DFT results

At the HSE level, LiNbO3-type SnZnO<sub>3</sub> (+0.75% (11-20) biaxial strain) shows an electron band mass of 0.23 m0.

At the PET-OMat-S (machine-learned potential) level, ordered AgGe<sub>0.5</sub>Si<sub>0.5</sub>Te<sub>2</sub> (Fmm2, No. 42) shows a softest optical mode frequency at q = 0 (negative if unstable) of 28.98 cm-1.

According to PET-OMat-S (machine-learned potential), AgZn5 (Cmmm) (+1.2% biaxial strain in the (001) plane) has a total energy per atom referenced to zero strain of 0.378 meV/atom and an average in-plane normal stress (+ tensile, − compressive) of 0.279 GPa.

At the PBEsol+D3 level, HgSb<sub>2</sub>SeSCl<sub>2</sub> (Cm, No. 8) shows a computed lowest direct band-gap energy E<sub>dir</sub> of 1.177 eV.

At the GGA-PBEsol level, W2Fe6SiGe3 (I4mm) shows a N(E) within ~0.4 eV of E<sub>F</sub> of 0.672 states/eV per atom.

At the DFT-LDA level, rock-salt HgS (Fm-3m) shows a volume of 19.7 A^3/atom. In the lab, HgS (F-43m) shows a volume of 25.05 Å³/atom (diffraction).

According to SCAN+rVV10, SbNi<sub>2</sub>GaO<sub>6</sub> (R3, No. 146) has a maximum local spin moment of 1.642 μB.

At the GGA-PBEsol level, Ir6LiAl5 (Cmmm) shows a volume of 13.1 A^3/atom.

At the HSEsol level, β-SnS shows a computed lowest direct band-gap energy E<sub>dir</sub> of 1.029 eV and a median of the energy distribution of optical transitions of 3.004 eV. Experimentally, SnS (orthorhombic, Pnma) has a smallest direct gap of 1.3 eV (approximate).

According to HSE, Rh<sub>3</sub>Mn<sub>2</sub>Ge (P-3m1, No. 164) (at p = 6 GPa) has an elastic constant C<sub>13</sub> of 139.8 GPa, an elastic constant C<sub>33</sub> of 372.8 GPa, an elastic constant C<sub>44</sub> of 101.9 GPa, a maximum local spin moment of 4.191 μB, a Poisson's ratio (Hill) of 0.289 and an aggregate compressional wave velocity V<sub>P</sub> of 5.972 km/s.

At the HSE level, Lu<sub>3</sub>O (P6<sub>3</sub>/mcm, No. 193) (remark: without LO-TO splitting) shows a highest phonon wavenumber at q = 0 (without LO–TO splitting) of 452 cm-1.

According to GGA-PBEsol, Zn<sub>4</sub>CsN<sub>2</sub>As (P4/mmm, No. 123) has a computed band gap E<sub>g</sub> of 0.00 eV.